formula & space group & method & remark & result & experiment \\
\hline
Ba2HgO3 & Immm, No. 71 & r2SCAN+rVV10 & - & atomic volume 19 Å³/atom & - \\
Cd6PdO8 & Fm-3m, No. 225 & a calculation of effective masses (r2SCAN on HSE06's structure, without spin-orbit coupling) & - & average effective mass of holes 1.15 m_0; electron density-of-states effective mass 0.23 m_0; lightest principal electron mass 0.23 m_0; maximum directional electron effective mass 0.23 m_0; splitting between the lowest and next conduction bands at the conduction band minimum 2.10 eV; DOS effective mass m_d* for holes 2.34 m_0 & - \\
In2ZrOF4 & Pnma, No. 62 & HSE06 & - & calculated band gap E_g 2.9 eV & - \\
Sc2HfSe4 & P2/m, No. 10 & r2SCAN+rVV10 & - & calculated band gap E_g 0.0 eV & - \\
PtSbAs & P213 & r2SCAN & - & calculated lowest direct bandgap 0.63 eV & - \\
TlICl & I4/mmm, No. 139 & r2SCAN+rVV10 & - & formation energy -0.7 eV/atom & - \\
La2Ti3O9 & P-3c1 & r2SCAN & - & total magnetic moment per atom 0.0 Bohr magnetons per atom & - \\
LiBa2AgH6 & P4/mmm, No. 123 & r2SCAN & - & formation energy -0.5 eV/atom & - \\
LiMgVO4 & Cmcm, No. 63 & HSE06 & - & calculated lowest direct bandgap 5.21 eV & band gap = 3.43 eV (powder, UV-Vis diffuse reflectance) \\
Sm2ScV3O12 & I41/amd, No. 141 & r2SCAN & 4f moments left out & total magnetic moment per atom 0.0 Bohr magnetons per atom & - \\
NaP5 & P21/m, No. 11 & r2SCAN+rVV10 & - & atomic volume 21 Å³/atom & - \\
Ac2GeI2 & R-3m & r2SCAN+D4 & - & lowest hole effective mass in any crystal direction 0.65 m_0; largest principal effective mass of holes 22.67 m_0; splitting between the top two valence bands at the VBM 0.19 eV; electron effective mass averaged in the layer plane 0.33 m_0 & - \\
Li2Ni2TiO5 & C2/m, No. 12 & r2SCAN & - & mass density 4.93 g/cm3; formation energy ΔE_cp relative to the most competing phases 23 meV per atom; E_coh 5.30 eV/atom & - \\
BaPb4Se5 & I4/mmm, No. 139 & r2SCAN+rVV10 & - & electron density-of-states effective mass 0.98 m_0; lightest principal electron mass 0.19 m_0; maximum directional electron effective mass 1.89 m_0; splitting between the lowest and next conduction bands at the conduction band minimum 0.17 eV; DOS effective mass m_d* for holes 0.63 m_0; lowest hole effective mass in any crystal direction 0.21 m_0 & - \\
SrNiSi & P4/nmm, No. 129 & r2SCAN & - & minimum over directions of the r2SCAN phonon-limited resistivity ρ at 300 K 22.23 uOhm cm; resistivity anisotropy ρ_max/ρ_min (r2SCAN) 1.49; phonon contribution to the resistivity at 77 K (Ziman formula, r2SCAN meta-GGA) 4.42 uOhm cm; temperature coefficient of the phonon-limited resistivity at 300 K in r2SCAN 0.36 % per K; r2SCAN Drude scattering time τ at 300 K 11.5 fs; Drude plasma frequency calculated with r2SCAN 4.13 eV & - \\
HfNbB4 & Immm, No. 71 & r2SCAN & - & root mean square Fermi velocity 8.21 10⁵ m/s & - \\
Zn4SbPI2 & I-4, No. 82 & at 0 K, r2SCAN+rVV10 & - & maximum clamped Pockels coefficient r^S 9.22 pm/V; maximum clamped electro-optic figure of merit n³r 174.0 pm/V; maximum clamped n³r/ε (ε along the applied field) 14.17 pm/V & - \\
CsLiI2 & Cmc21, No. 36 & r2SCAN+rVV10 & - & formation energy -1.6 eV/atom & - \\
Cs2RbYF6 & Fm-3m, No. 225 & HSE06 & - & calculated band gap E_g 8.4 eV & - \\
Th2PoO6 & Imm2, No. 44 & PBEsol & - & calculated band gap E_g 3.3 eV & - \\
Li2AlReO6 & R3 & r2SCAN & - & total magnetic moment per atom 0.0 Bohr magnetons per atom & - \\
LaPtH3 & Cmcm, No. 63 & r2SCAN+rVV10 & - & atomic volume 12 Å³/atom & - \\
Ba2CdP2 & Cmc21, No. 36 & r2SCAN+rVV10 & - & atomic volume 30 Å³/atom & - \\
AlHf2SbTe2 & P-4m2, No. 115 & r2SCAN+rVV10 & - & atomic volume 22 Å³/atom & - \\
CaHSeI & Pmn21, No. 31 & r2SCAN+rVV10 & - & mass density 3.62 g/cm3; formation energy ΔE_cp relative to the most competing phases 11 meV per atom; E_coh 3.45 eV/atom & - \\
Ac3Ir & R-3m, No. 166 & r2SCAN & - & maximum local magnetic moment 0.13 Bohr magnetons; volume magnetization μ_0M 0.02 T; absolute DOS spin polarization at E_F 0.0 %; energy gain of the FM state over the most stable alternative spin configuration 5 meV per magnetic atom & - \\
SmAuBi2 & P4/nmm, No. 129 & the Hubbard-I limit (on PBEsol, with multiplets scaled to measurement) & - & valence of the f ion in the Hubbard-I limit 3; VB → f electron transfer energy in the Hubbard-I limit 0.7 eV & - \\
CsLiCl2 & P4/nmm, No. 129 & r2SCAN+rVV10 & without LO-TO splitting & top zone-centre optical mode 387 cm-1 & - \\
K6AsOBr & F-43m & HSE06 & - & calculated lowest direct bandgap 0.42 eV & - \\
RaAl2S4 & I422, No. 97 & r2SCAN & - & atomic volume 27 Å³/atom & - \\
Y2Ir3Al9 & Cmcm & r2SCAN, quasi-harmonic to first order & - & r²SCAN orientation-averaged coefficient of linear thermal expansion at 300 K 8.4 10⁻⁶/K; linear thermal expansivity α averaged from 300 K to 1000 K using the r2SCAN meta-GGA 9.1 10⁻⁶/K; mode-averaged Grüneisen parameter at 300 K calculated with the r²SCAN functional 1.54; r2SCAN thermal pressure coefficient at 300 K 3.43 MPa/K & - \\
MgVO2 & P4/mmm, No. 123 & r2SCAN+U & - & atomic volume 10 Å³/atom & - \\